Calculated properties

BeP₂ (beryllium phosphide) (C2/c), substitutional vanadium on the P site (site 1 of 5), 1/16 substitution / PBEsol / net spin moment of the cell 3.997 μB / largest spin moment on one atom 2.495 μB
CaThI₆ (calcium thorium iodide) (R3̄), neutral Ca self-interstitial (Caᵢ), 32-atom host supercell / LDA (remark: doubtful: the moment doesn't fit the electron count, so bands are partly filled on this k-mesh) / net spin moment of the cell 1.322 μB / largest spin moment on one atom 0.171 μB
InP (indium phosphide), neutral In vacancy defect (VIn), 32-atom host supercell / r²SCAN (remark: doubtful: the moment doesn't fit the electron count, so bands are partly filled on this k-mesh) / net spin moment of the cell 1.889 μB / largest spin moment on one atom 0.236 μB
tetragonal Fe2B (I4/mcm) / r²SCAN / net spin moment of the cell 37.04 μB / largest spin moment on one atom 2.495 μB [observed: ordered moment 1.9 μB (tetragonal CuAl2-type, for Fe)]
Rb₂KTeH (P4/mmm), neutral H vacancy defect (VH), 40-atom host supercell / PBEsol / net spin moment of the cell 1 μB / largest spin moment on one atom 0.021 μB
Ga₄Al₃N₃P₄ (Cm), substitutional S on the N site (SN) (next to 4 Al), 1/9 substitution / PBEsol (remark: doubtful) / net spin moment of the cell 0.145 μB / largest spin moment on one atom 0.009 μB
CuInAl₄O₈ (copper indium aluminum oxide) (F4̄3m), neutral Cu vacancy defect (VCu), 56-atom host supercell / LDA / net spin moment of the cell 1 μB / largest spin moment on one atom 0.257 μB
Pb2VO2F5 (P-1), Al substituting for Pb (site 1 of 2), 1 in 8 / PBEsol / net spin moment of the cell 1 μB / largest spin moment on one atom 0.652 μB